Q: What does vdW-DF give for Si7C4Ge3 (space group R3) (remark: doubtful: it includes the strain energy of another functional's geometry)?
A: The formation energy is 0.2 eV/atom.

Q: What does r2SCAN give for lead incorporated on the germanium sublattice (next to 4 Co) in Sr₂RuCo₃Ge₄ (space group C222) (1 in 12)?
A: The substitution energy is 1.3 eV.

Q: What does PBEsol+D3(BJ) give for sanguite (potassium trichloridocuprate(II)) (remark: not the ground state; doubtful)?
A: The volume is 21 Å³/atom.
In the lab, it shows a volume of 24.06 Å³/atom (diffraction).

Task: estimate the PBEsol result for the (010) surface of Ag₂S₃ (space group Fdd2) (12.3 Å film).
Answer: surface energy 0.2 J/m2

Task: estimate the PET-MAD-S 1.6 (machine-learned potential) result for InGa2As2Sb (space group Imm2).
Answer: lowest optical phonon at the zone centre (negative if imaginary) 54.78 cm⁻¹

Task: estimate the r2SCAN result for Ti2ZnAl2Ga (space group P2/m).
Answer: density of states within about 0.4 eV of the Fermi level 0.436 states/eV per atom and energy of mixing from Ti2ZnAl3 and Ti2ZnGa3 in the Cmmm structure -6.257 meV/atom

Q: What does LDA give for neutral interstitial fluorine in SrCaGa₄O₈ (space group Imm2) (28-atom cell)?
A: The net spin moment of the cell is 0.999 μB and the largest spin moment on one atom is 0.686 μB.

Q: What does PBEsol+D3(BJ) give for the (010) surface of Ga₃PAs₂ (space group Cc) (17.8 Å film)?
A: The ionization potential is 5.0 eV.

Q: What does r2SCAN give for the (101̄0) surface of TlAlMo₂O₈ (thallium aluminum molybdate) (space group P3̄m1) (4.8 Å film)?
A: The work function is 4.7 eV.

Q: What does PBEsol give for the (11-20) surface of Sc2BiTe (space group R-3m) (6.2 Å film)?
A: The surface energy is 0.9 J/m2.

Task: estimate the TM result for a neutral Si-on-Pd antisite (5-fold site) in Sr2Pd3AlSi4 (space group P-4m2) (30-atom cell, from the pure elements) (remark: doubtful: it includes the strain energy of another functional's geometry).
Answer: formation energy 0.6 eV

Task: estimate the r²SCAN+rVV10 result for the (112̄0) surface of SrRuGe₃ (space group P6₃/mmc) (9.2 Å film).
Answer: surface energy 1.3 J/m2

Task: estimate the LDA result for a film with its surfaces parallel to the (100) planes of HfZrMo (about 8 Å thick, with Nb for the outermost Zr).
Answer: density of states within about 0.2 eV of the Fermi level 1.190 states/eV per atom

Task: estimate the LDA result for a neutral selenium antisite on the thallium site in LaTlSe₂ (space group R3̄m) (28-atom cell).
Answer: net spin moment of the cell 3 μB and largest spin moment on one atom 1.921 μB

Task: estimate the PBEsol result for GaAl₃As₃Sb (space group P3m1).
Answer: shear modulus (Hill average) 35.24 GPa, Young's modulus (Hill average) 89.55 GPa, elastic constant C11 116.5 GPa, elastic constant C12 43.30 GPa, elastic constant C13 31.92 GPa and elastic constant C33 138.6 GPa

Task: estimate the TM result for the (001) surface of TiPt (space group Pnma) (10.9 Å film).
Answer: computed band gap 0.0 eV